Simulation summary

PBEsol gives Cu4AlGa2BS8 (space group C2) (under biaxial strain of -1% in the (001) plane) an E_strained − E_unstrained of 1.962 meV/atom and a mean biaxial stress (tension positive) of -1.780 GPa.
PET-OMat-S (machine-learned potential) predicts that Mn2B2Al MAB phase has a heat of formation of -0.5 eV/atom.
r²SCAN predicts that LaSc3O6 (space group Imm2) (+0.5% biaxial strain in the (010) plane) has a longest O–X distance (X = first-shell neighbor) of 2.232 angstrom and a perpendicular strain ε⊥ along the (010) normal of -0.444 %.
rev-vdW-DF2 gives C4H8N3O4As (space group P1) (at 1 gigapascals) a calculated E_gap of 3.4 eV.
MACE-MPA-0 (machine-learned potential) gives HfVO4 (space group I41md) (remark: without LO-TO splitting) a highest phonon wavenumber at q = 0 (without LO–TO splitting) of 760 cm-1.
v2-sregTM predicts that Sc2TiN3 (space group P-3m1) has a DOS within ~0.2 eV of EF of 0.230 states/eV per atom.
vdW-DF-C09 gives PtTaSe4 (space group C2/m) a DOS within ~0.2 eV of EF of 0.528 states/eV per atom.
r²SCAN predicts that Mg4Sn3GeN8 (space group P1) has a CBM effective mass of 0.20 m_0.
HSE06 predicts that scandium monotelluride (ScTe) (space group P63/mmc) (under biaxial strain of +0.75% in the (10-10) plane) has a cell volume per atom of 25 Å³/atom. As measured, unstrained ScTe (P63/mmc) has a volume of 24.71 Å³/atom (293 K, diffraction).
r²SCAN gives CaAuGa6 (space group P4/mmm) (at 15 gigapascals) a DOS within ~0.2 eV of EF of 0.167 states/eV per atom.
rVV10 gives Rh5Ni (space group P-3m1) a heat of formation of 0.0 eV/atom.
r2SCAN+D3(BJ) predicts that Ag2IrI6 (space group R-3) has a density ρ of 6.733 g/cc, an average nearest-neighbor distance of 2.744 angstrom, a unit cell dimension a of 7.236 angstrom, a c-axis lattice parameter of 19.08 angstrom and a mean first-shell distance ⟨R⟩ for the I site of 2.678 angstrom.